Simulation summary

PBEsol+D3(BJ) run on trigonal La3O2S in P-3m1, trigonal finished: electronic DOS in a window of about ±0.2 eV centered on the Fermi energy = 0.411 states/eV per atom
DFT-r2SCAN run on trigonal Mo2CrS2Se4 in P3m1, trigonal (remark: not the ground state; doubtful: it includes the strain energy of another functional's geometry) finished: formation enthalpy = -0.7 eV atom⁻¹
SevenNet-l3i5+D3(BJ) (machine-learned potential) run on orthorhombic CsAgO2 in Pmmm, orthorhombic finished: bulk modulus B = 46 GPa
DFT-r2SCAN run on tetragonal Ta4Cr3 in I4/mmm, tetragonal, in the unit cell of Ta4Mo3 (remark: without LO-TO splitting) finished: top zone-centre optical mode = 244 cm-1
DFT-PBEsol run on tetragonal Ba2ScLiO4 in P4/mmm, tetragonal finished: elastic modulus C13 = 32.51 GPa, elastic modulus C33 = 144.5 GPa, elastic modulus C44 = 5.88 GPa, Poisson's ratio (Hill) = 0.352
r²SCAN+D3(BJ) run on monoclinic Zr2TaSe4Te2 in C2/m, monoclinic finished: Hill shear modulus = 21.55 GPa, Young's modulus (Voigt–Reuss–Hill average) = 52.16 GPa, Poisson's ratio (Hill) = 0.210
HSE12s run on W2SeS2Te in Cm, +1% uniaxial strain along [001] finished: computed direct gap E_g,dir = 0.812 eV
DFT-PBEsol run on KAcTe2 in R-3m finished: average electronic part of the relative permittivity = 5.987, orientationally averaged refractive index in the long-wavelength limit = 2.447, signed birefringence (n_ε − n_ω) = -0.346
r²SCAN+SOC run on tetragonal ScTaP2 in P4/mmm, tetragonal finished: V/N = 17 A^3/atom
DFT-r2SCAN run on rhombohedral V2GaC in R-3m, rhombohedral finished: density = 6.403 g cm⁻³, mean NN distance = 2.185 Å, a = 2.919 Å, c = 19.36 Å, mean V-site bond distance (CN = 3) = 2.006 Å; vs experiment: V2GaC (P63/mmc): density 6.39 g/cm³ (theoretical density from lattice parameters)
evGW0@r²SCAN run on monoclinic ordered SbTeI0.75Cl0.25 in Cm, monoclinic finished: computed bandgap = 1.2 eV
evGW0@r²SCAN run on triclinic RbLi2BiBr3Cl3 in P1, triclinic finished: computed direct gap E_g,dir = 6.057 eV
BEEF-vdW run on tetragonal PdIn2 in I4/mcm, tetragonal (remark: doubtful) finished: electronic DOS in a window of about ±0.2 eV centered on the Fermi energy = 0.408 states/eV per atom
DFT-PBEsol run on hexagonal MoVTe4 in P-6m2, hexagonal finished: magnetization M = 0.2 μB per atom
mBEEF run on tetragonal ordered Mg0.25Cd0.25Zn0.5S in P-42m, tetragonal, -1% biaxial strain parallel to (001) finished: computed bandgap = 2.9 eV
DFT-r2SCAN run on trigonal ordered Mg0.25Cd0.25Hg0.5Te in P3m1, trigonal (remark: without LO-TO splitting) finished: top zone-centre optical mode = 253 cm-1
PET-OMat-S (machine-learned potential) run on tetragonal WGeSi in P4/mmm, tetragonal finished: bulk modulus B = 190 GPa
DD-PBE0 run on hexagonal ThTlInF6 in P-6, hexagonal, +1.5% biaxial strain parallel to (0001) finished: computed bandgap = 4.4 eV
DFT-HSE06 run on rhombohedral KRhSSe in R3m, rhombohedral finished: computed direct gap E_g,dir = 2.221 eV
DFT-PBEsol run on MgHgO2 in R-3m finished: formation enthalpy = -1.6 eV atom⁻¹
r²SCAN+rVV10 run on orthorhombic Ni2CuAl in Pmmm, orthorhombic (remark: doubtful: it includes the strain energy of another functional's geometry) finished: formation enthalpy = -0.4 eV atom⁻¹; vs experiment: Ni2CuAl (alloy, Pm-3m): formation enthalpy -155.6 kJ/mol (high-temperature direct reaction calorimetry)
optPBE-vdW run on tetragonal Sr2HFCl2 in P-4m2, tetragonal finished: Hill shear modulus = 24.93 GPa, Young's modulus (Voigt–Reuss–Hill average) = 63.36 GPa, elastic modulus C11 = 81.72 GPa, elastic modulus C12 = 24.04 GPa, elastic modulus C13 = 34.48 GPa
DFT-PBEsol run on Cd3Zn3S4Se2 in P3m1 finished: elastic modulus C13 = 43.66 GPa, elastic modulus C33 = 117.4 GPa, elastic modulus C44 = 18.47 GPa, Poisson's ratio (Hill) = 0.345, longitudinal acoustic velocity (polycrystalline average) = 4.347 km s⁻¹, v_t (polycrystal) = 2.113 km s⁻¹
DFT-HSE06 run on hexagonal Ca4Ta2O9 in P6_3/m, hexagonal finished: computed direct gap E_g,dir = 6.256 eV